DFT results

Calculations on RbGaH4 [F-43m] with DFT-PBEsol yield an E_f of -0.20 eV per atom.
Calculations on HfLu2N3 [P-3m1] with LDA+SOC yield a D(E) averaged from about 0.2 eV below to about 0.2 eV above EF of 0.172 states/eV per atom.
Calculations on SrMgPdSn2 [F222] with DFT (r2SCAN) yield a calculated band gap of 0.00 eV.
With DFT (r2SCAN), we obtain for Mo4W5 [I4/mmm] (-2% biaxial strain in the (100) plane) a mean atomic volume of 15.4 Å³/atom.
Calculations on In2Y2Zr [Immm] with SevenNet-l3i5 (machine-learned potential) (remark: doubtful: it relaxed to a cell whose proportions differ from the given one's by over 8%) yield an E_f of -0.31 eV per atom.
With hybrid DFT (HSE06), we obtain for NiAs-type CuSn (-2.4% biaxial strain in the (10-10) plane) a frequency of the lowest Γ-point optical mode (negative values denote imaginary frequencies) of 110.5 1/cm.
Calculations on Gd2GeMn2Si5 [Amm2] with DFT (r2SCAN) yield a bulk modulus B of 99 GPa.
Calculations on SSb4Se4Te [P2/m] with rVV10 yield a mean atomic volume of 28.6 Å³/atom.
With DFT-PBEsol, we obtain for Ag2GeTe4Zn [I-4] an E_f of -0.12 eV per atom.
Calculations on BrClILi3 [Cc] with DFT-PBEsol yield a mean atomic volume of 25.1 Å³/atom.
Calculations on GaAl2BSb4 [R3m] with DFT (LDA) yield an E_f of 0.09 eV per atom.
With hybrid DFT (HSE06), we obtain for CuAl2-type NiTa2 [I4/mcm] (+3% biaxial strain in the (001) plane) a D(E) averaged from about 0.2 eV below to about 0.2 eV above EF of 0.693 states/eV per atom, a ΔE vs. the undeformed cell of 37.16 meV atom⁻¹ and an average of the two in-plane principal stresses (tension taken as positive) of 12.23 GPa.
Calculations on AuCuIn2O4 [P-6m2] (at 4 GPa) with hybrid DFT (HSE06) yield a calculated band gap of 1.31 eV.
With M06-SX, we obtain for Nb2MoPt [P4/mmm] a calculated band gap of 0.00 eV.
Calculations on Ca4SeTe3 [Cmmm] with r2SCAN+SOC (remark: doubtful: it includes the strain energy of another functional's geometry) yield an E_f of -2.00 eV per atom.
Calculations on GdGa3O6 [R3] (-1.2% uniaxial strain along [0001]) with DFT-PBEsol yield an a of 5.227 Å, a cell parameter along the c axis of 13.51 Å, a theoretical density of 7.206 g/cm³, an average nearest-neighbour interatomic distance of 1.969 Å, a shortest center-to-vertex distance in the O coordination polyhedron of 1.922 Å and a maximum distance from O to its first-shell neighbors of 2.194 Å.
With PET-OMat-S (machine-learned potential), we obtain for CaLaPt4 [Immm] (remark: without LO-TO splitting) a top zone-centre optical mode of 191 1/cm.
Calculations on Mg2CdZnO4 [Cm] with DFT-PBEsol yield a vt (polycrystal) of 2.664 km s⁻¹ and a θD from elastic constants of 381.9 K.
Calculations on ordered Zr0.25Ti0.75Si [Pm] with SevenNet-l3i5 (machine-learned potential) yield a mean atomic volume of 15.7 Å³/atom.
With hybrid DFT (HSE06), we obtain for Al2Ir [Immm] a mean atomic volume of 13.9 Å³/atom.
With DFT (r2SCAN), we obtain for Al3BN3P [P3m1] an E_f of -1.25 eV per atom.
Calculations on CaGa3La2 [P4/mmm] (+1.2% uniaxial strain along [001]) with DFT-PBEsol yield a frequency of the lowest Γ-point optical mode (negative values denote imaginary frequencies) of 58.53 1/cm.
With PET-OMat-S (machine-learned potential), we obtain for AgAlPd2 [P4/mmm] an E_f of -0.61 eV per atom.
Calculations on CaEuLa2Mg2 [I4/mmm] with DFT (r2SCAN) (remark: without LO-TO splitting) yield a top zone-centre optical mode of 200 1/cm.
With DFT-PBEsol, we obtain for AuIn2Sn [I-4m2] a frequency of the lowest Γ-point optical mode (negative values denote imaginary frequencies) of 11.52 1/cm.
Calculations on NiO [R-3m] (-2.25% uniaxial strain along [11-20]) with LDA+U yield a mean atomic volume of 8.2 Å³/atom. Experimentally, unstrained NiO (Fm-3m) has a volume of 9.08 Å³/atom (diffraction).
Calculations on CuLiP6Si4 [Cm] with DFT (r2SCAN) yield a theoretical density of 2.786 g/cm³, an average nearest-neighbour interatomic distance of 2.241 Å, an a of 6.512 Å, a lattice constant b of 11.14 Å, a cell parameter along the c axis of 6.510 Å and a cell angle beta (conventional cell) of 111.4 °.
With DFT-PBEsol, we obtain for GaIn2N3 [P-3m1] (at 10 GPa) a mean atomic volume of 11.0 Å³/atom.
Calculations on AlInS2Se [Cc] with DFT-PBEsol yield a mean atomic volume of 27.0 Å³/atom.
Calculations on As8Ge4Mg3Zn [P1] with rev-vdW-DF2 yield a directional harmonic mean hole mass ⟨1/mh*⟩⁻¹ of 0.126 m_0.
With DFT (r2SCAN), we obtain for Br5ClPb2Zn [Cm] a theoretical density of 5.430 g/cm³, an average nearest-neighbour interatomic distance of 2.718 Å, an a of 16.25 Å, a lattice constant b of 4.158 Å, a cell parameter along the c axis of 8.282 Å and a cell angle beta (conventional cell) of 91.65 °.
Calculations on Ge2NiCl6 [P-3] with DFT (LDA) yield an E_f of -0.86 eV per atom.